Computed values

At the rVV10 level, romarchite (stannous oxide) shows a G_Hill of 22.21 GPa, a VRH-averaged elastic modulus E of 56.07 GPa, an elastic tensor component C11 of 89.69 GPa, an elastic tensor component C12 of 80.37 GPa and an elastic tensor component C13 of 16.33 GPa.

According to PBE+D3(BJ), Zr2N2ClBr (space group Pmm2) has a G_Hill of 29.59 GPa and a VRH-averaged elastic modulus E of 71.58 GPa.

At the EAM (force field) level, Fe2CoPt2Ni3 (space group Pmm2) shows a G_Hill of 52.79 GPa and a VRH-averaged elastic modulus E of 144.3 GPa.

According to PET-MAD-S 1.6 (machine-learned potential), Sn2GeSb (space group Cm, monoclinic) has a G_Hill of 20.12 GPa, a VRH-averaged elastic modulus E of 53.69 GPa, a VRH Poisson's ratio of 0.334, a polycrystalline longitudinal sound velocity of 3.424 km/s, a polycrystalline shear wave velocity of 1.709 km/s and a ΘD (elastic) of 192.7 K.

When Ag (Fm-3m) is measured, the shear modulus is 30 GPa (bulk), the Young's modulus is 79 GPa (polycrystal, 291 K, worked, static or longitudinal vibrations), the C11 is 124 GPa (single crystal, 300 K), the C12 is 89.4 GPa (single crystal), the C44 is 46 GPa (fcc, single crystal) and the Poisson's ratio is 0.37 (fcc). According to GFN1-xTB (tight binding), fcc elemental silver has a G_Hill of 23.56 GPa, a VRH-averaged elastic modulus E of 66.06 GPa, an elastic tensor component C11 of 132.1 GPa, an elastic tensor component C12 of 102.4 GPa, an elastic tensor component C44 of 32.14 GPa and a VRH Poisson's ratio of 0.402.

According to PET-OMAD-S+D3(BJ) (machine-learned potential), Cs2Sn2Cl3Br3 (space group P4mm) has a G_Hill of 10.38 GPa, a VRH-averaged elastic modulus E of 27.28 GPa, an elastic tensor component C11 of 60.52 GPa, an elastic tensor component C12 of 6.27 GPa, an elastic tensor component C13 of 6.31 GPa and an elastic tensor component C33 of 61.32 GPa.

According to PET-OMat-S (machine-learned potential), MnFe4 (space group I4/mmm, tetragonal) has a G_Hill of 54.49 GPa, a VRH-averaged elastic modulus E of 127.3 GPa, an elastic tensor component C11 of 247.3 GPa, an elastic tensor component C12 of -35.01 GPa, an elastic tensor component C13 of 40.36 GPa and an elastic tensor component C33 of 60.66 GPa.

At the rigid-ion Morse (force field) level, CuScSn2O6 (space group R3) shows a G_Hill of 81.83 GPa, a VRH-averaged elastic modulus E of 206.4 GPa, an elastic tensor component C11 of 294.9 GPa, an elastic tensor component C12 of 111.4 GPa, an elastic tensor component C13 of 76.87 GPa and an elastic tensor component C33 of 207.0 GPa.